First-principles data

| Formula | Symmetry | System | Method | Remark | Magnetic moment [μB per atom] | observed |
|---|---|---|---|---|---|---|
| ZrCo5 | F-43m, cubic | -3.6% uniaxial deformation along [111] | OFR2 | - | 1.10 | - |
| YCo3 | R-3m | +2.4% uniaxial strain along [0001], other dimensions held | vdW-DF-cx | - | 0.83 | YCo3 (R-3m): net moment = 0.45 μB/atom (by vibrating-sample magnetometry, on a powder) |
| TaNi7 | Fm-3m, cubic | uniaxial [110] strain of +3%, laterally clamped | PBEsol | doubtful | 0.12 | - |
| Na2SrMnP2O8 | P-3m1, trigonal | - | HLE16 | - | 0.36 | - |